Computed values

CrB-type CaSi (Cmcm) was studied in GGA-PBEsol (remark: doubtful), where its mean Fermi velocity equals 3.429 10⁵ m/s.

Within r²SCAN, hcp Re (P63/mmc) (at 7.5 GPa) is found to have a resistivity at 300 K of 13.3 μΩ cm. In the lab, Re (hcp, P63/mmc) at ambient pressure shows a resistivity of 19.3 μΩ cm (293 K).

Within PET-OMat-S+D3(BJ) (machine-learned potential), the indium phosphide InP is found to have a mean lattice thermal conductivity at 300 K of 66.26 W/(m K) and a mean lattice thermal conductivity at 300 K with a single isotope of each element of 66.93 W/(m K). Experiment gives it a thermal conductivity of 68 W/(m K) (300 K, handbook value).

pyrite-type Bi2Pt was studied in PET-OMAD-S (machine-learned potential), where its longitudinal speed of sound in a polycrystal equals 3.045 km/s, its transverse speed of sound in a polycrystal equals 1.429 km/s and its elastic Debye temperature equals 163.2 K. Measurements on Bi2Pt (Pa-3) find a Debye temperature of 199 K (cubic beta phase, single crystal, calorimetric, relaxation calorimetry).

Within GGA-PBEsol, hexagonal B2Ta ((11-20)-plane biaxial strain: -3%) (remark: doubtful) is found to have a resistivity at 300 K of 8.2 μΩ cm. As measured, unstrained B2Ta (hexagonal, P6/mmm) has a resistivity of 37 μΩ cm.

IrRhCu2 (P3m1) was studied in GGA-PBEsol, where its resistivity at 300 K equals 12.3 μΩ cm.

frankdicksonite (BaF2) (pressurized to 12 GPa) was studied in DFT-LDA, where its volume equals 16.4 Å³ per atom. As measured, BaF2 (Fm-3m) at ambient pressure has a volume of 19.86 Å³/atom (diffraction).

Within r²SCAN, MgPb2S2Se (I4/mmm) is found to have a lattice constant a of 4.136 Å, a lattice constant c of 17.47 Å, a density of 6.467 g/cm³ and a mean distance to the nearest neighbour of 2.711 Å.